Calculated properties

ReC₂ (#194) by r2SCAN meta-GGA => formation energy 1.41 eV per atom
VMoC₂ (#123) by DFT (PBE) => bulk modulus 319 GPa
Ga4PAs2Sb (Cm) by GFN1-xTB (tight binding) => lowest optical phonon at the zone centre (negative if imaginary) 33.96 cm⁻¹
CeGa₂ (#191) by DFT (PBEsol) (remark: doubtful) => lattice constant a 4.221 Å, lattice constant c 4.113 Å [measured: a = 4.312, c = 4.316 Å (AlB2 type (C32))]
B2 CoFe (#221), (001) in-plane biaxial strain of -2.4% by PET-OMat-S (machine-learned potential) => volume 11.3 Å³ per atom [measured: unstrained CoFe (Pm-3m): volume 11.66 Å³/atom (diffraction)]
CuGaS2 (P3m1) by DFT (PBE) => density of states within about 0.2 eV of the Fermi level 0.127 states/eV per atom
VNiSi (P-62m) by PET-OMat-S (machine-learned potential) (remark: not the ground state) => formation energy -0.55 eV per atom
AgLiNb₂O₆ (#146), using the NaLiNb₂O₆ cell parameters by mBJ => calculated smallest direct gap 2.231 eV
Nb₃Ta₃Al₂ (#155) by DFT-LDA => calculated band gap 0.00 eV
NbReS4 (P-6m2) by DFT-LDA (remark: doubtful: it includes the strain energy of another functional's geometry) => formation energy -0.87 eV per atom
BiVSe4 (P-6m2) by MS2 => net magnetic moment 0.18 μB per atom
BiCl3 (Pm-3m), +2% biaxial strain in the (001) plane by HSEsol => calculated band gap 1.62 eV